Simulation summary

Task: estimate the r2SCAN+rVV10 result for Nb2TiSnS4Se4 (C2/m).
Answer: V/N 21.7 Å³/atom

Q: What does HSE06 hybrid DFT give for Zr₂TiCo₃Cu₆ (Fmmm)?
A: The V/N is 13.0 Å³/atom.

Q: What does r2SCAN meta-GGA give for WNi₃ (P6₃/mmc)?
A: The V/N is 11.7 Å³/atom.

Q: What does r2SCAN meta-GGA give for RbMgBi (P4/nmm)?
A: The V/N is 36.0 Å³/atom.

Q: What does r2SCAN meta-GGA give for Zn₄SiGeSe₈ (I-4)?
A: The V/N is 23.6 Å³/atom.

Q: What does PET-OMAD-S (machine-learned potential) give for InSnBr₃ (R3c)?
A: The V/N is 35.9 Å³/atom.

Task: estimate the DFT-LDA result for Cs2KRhCl6 (Fm-3m).
Answer: V/N 27.1 Å³/atom

Task: estimate the GGA-PBEsol result for Hf₃ZrIn₃ (P6₃/m).
Answer: V/N 21.4 Å³/atom

Task: estimate the rVV10 result for WReSSe₃ (Pmn2₁).
Answer: V/N 20.3 Å³/atom

Q: What does GGA-PBEsol give for Al6PAs5 (Cm)?
A: The V/N is 22.5 Å³/atom.

Q: What does r2SCAN meta-GGA give for BaYAgSe3 (Cmcm)?
A: The V/N is 27.2 Å³/atom.
In experiments on BaYAgSe3 (Cmcm), the volume is 26.36 Å³/atom (diffraction).

Task: estimate the GGA-PBEsol result for Sc₆BiSb₂Se₃ (C2/m).
Answer: V/N 22.2 Å³/atom

Task: estimate the r2SCAN meta-GGA result for Sr2ScBiO6 (R-3).
Answer: V/N 13.9 Å³/atom

Q: What does GGA-PBEsol give for ordered Ta₀.₇₅Nb₀.₂₅Mo (Im-3m)?
A: The V/N is 16.3 Å³/atom.

Q: What does r2SCAN meta-GGA give for α-Ga2O3 (R-3c)?
A: The V/N is 9.7 Å³/atom.
As measured, Ga2O3 (C2/m) has a volume of 10.44 Å³/atom (273 K, diffraction).

Q: What does EAM (force field) give for Pt3Ni5 (Cmmm)?
A: The V/N is 12.0 Å³/atom.

Q: What does GGA-PBEsol give for CaMgPt₂Al₂ (P-3m1)?
A: The V/N is 18.6 Å³/atom.

Q: What does DFT-LDA give for TiNi₅ (F-43m)?
A: The V/N is 11.0 Å³/atom.

Q: What does GGA-PBEsol give for Sc₅PtAu₄ (P4/mmm)?
A: The V/N is 18.6 Å³/atom.

Task: estimate the SG4 result for Ta₅W₃ (R32).
Answer: V/N 17.3 Å³/atom

Task: estimate the r2SCAN meta-GGA result for Hf3NiO (Cmcm).
Answer: V/N 15.4 Å³/atom

Task: estimate the rigid-ion Morse (force field) result for CaSn₄O₉ (C2) (remark: doubtful: it relaxed to a cell whose proportions differ from the given one's by over 8%).
Answer: V/N 16.0 Å³/atom

Task: estimate the PET-OMat-S (machine-learned potential) result for MgCd₂Se₃ (Imm2).
Answer: V/N 28.9 Å³/atom

Q: What does GGA-PBEsol give for ZnAlNO (Pca21)?
A: The V/N is 11.1 Å³/atom.